How well do first-principles methods describe C7H9NO (Pc)?

### Volume
| source | value | notes |
|---|---|---|
| r2SCAN+rVV10 | 8.43 Å³/atom | calculated |
| lab | 8.97 Å³/atom | 105 K, diffraction |